Computed values

* Sc4C2SbTe [P-6m2, #187]: DFT-PBEsol bulk resistivity at room temperature 30.0 micro-ohm cm
* NbW5Ta2 [I4/mmm, #139]: DFT-PBEsol bulk resistivity at room temperature 3.7 micro-ohm cm
* Sr2AuCu [Fm-3m, #225]: DFT-r2SCAN bulk resistivity at room temperature 15.8 micro-ohm cm
* HfIr2Cu [I4/mmm, #139], keeping the TaIr2Cu lattice: DFT-PBEsol bulk resistivity at room temperature 18.2 micro-ohm cm
* LaAu4ZnIn [I-4m2, #119]: DFT-PBEsol bulk resistivity at room temperature 23.3 micro-ohm cm
* CaPtP [P-6m2, #187]: DFT-r2SCAN bulk resistivity at room temperature 23.1 micro-ohm cm
* delafossite PdCoO2, at 2.5 gigapascals: DFT-r2SCAN bulk resistivity at room temperature 4.5 micro-ohm cm; vs expt.: PdCoO2 (R-3m) at ambient pressure: resistivity = 3.05 μΩ cm (in the basal plane, 295 K, ion-beam-patterned bars)
* TaRhCu2 [I4/mmm, #139]: DFT-PBEsol bulk resistivity at room temperature 36.9 micro-ohm cm
* RuNiCuAl3 [P4mm, #99]: DFT-PBEsol bulk resistivity at room temperature 12.6 micro-ohm cm
* Ta4SbC2As [P-6m2, #187]: DFT-r2SCAN bulk resistivity at room temperature 38.3 micro-ohm cm
* PdZn5 [P-62m]: DFT-PBEsol bulk resistivity at room temperature 6.5 micro-ohm cm
* ordered W0.75Mo0.25N [Pm, #6]: DFT-PBEsol bulk resistivity at room temperature 53.7 micro-ohm cm